DFT results

formula; symmetry; case; functional; remark; result; experimental value
Al₂Cd₂Se₃Te₂; P-3m1, #164; -; LDA+U; -; mean atomic volume 26 Å³/atom; -
SnCd₄S₅; I4/mmm, #139; using the Pb₄SnS₅ cell parameters; TASK; -; theoretical bandgap 0.0 eV; -
Al; P6/mmm, #191; -; DFT-r2SCAN; -; mean atomic volume 16 Å³/atom; Al (Fm-3m): volume = 16.60 Å³/atom (diffraction)
InHg₂KSe₄; I222, #23; -; PBEsol+D3; -; mean atomic volume 28 Å³/atom; -
Ta₃TiSi₂; Fmm2, #42; +1.5% (001) biaxial strain; optB88-vdW; -; theoretical bandgap 0.0 eV; -
Ga₃In₂AgS₄Se₄; P2, #3; -; DFT-HSE06; -; "highest Γ-point phonon frequency of the simulation cell 348.1 cm-1; energy relative to the composition-weighted average of AgIn₅S₄Se₄ and AgGa₅S₄Se₄ in their P-42m forms 10.33 meV atom⁻¹"; -
CrFe₂Ti; P4/mmm, #123; -; rSCAN; doubtful; "density of states within about 0.2 eV of the Fermi energy 0.755 states/eV per atom; mean Fermi velocity ⟨v_F⟩ 2.827 10⁵ m/s; spin polarisation near the Fermi level 30.87 %; largest on-site spin moment 2.456 μB"; -
Ga₂BP₃; Imm2, #44; -; DFT-r2SCAN; -; E_f -0.4 eV/atom; -
ordered ZnS₀.₅Te₀.₅; P3m1, #156; -; MACE-MPA-0 (machine-learned potential); -; minimum optical phonon frequency ω_min at the Γ point (imaginary modes negative) 30.07 cm-1; -
VGa₃InSb₅; R3m, #160; -; TASK; -; "density of states within about 0.2 eV of the Fermi energy 0.165 states/eV per atom; spin polarisation near the Fermi level 59.17 %; largest on-site spin moment 2.474 μB"; -
As₂Te₂Se; Immm, #71; -; DFT-r2SCAN; -; density of states within about 0.2 eV of the Fermi energy 0.444 states/eV per atom; -
WVCN; R-3m, #166; -; DFT-PBEsol; -; minimum optical phonon frequency ω_min at the Γ point (imaginary modes negative) 55.26 cm-1; -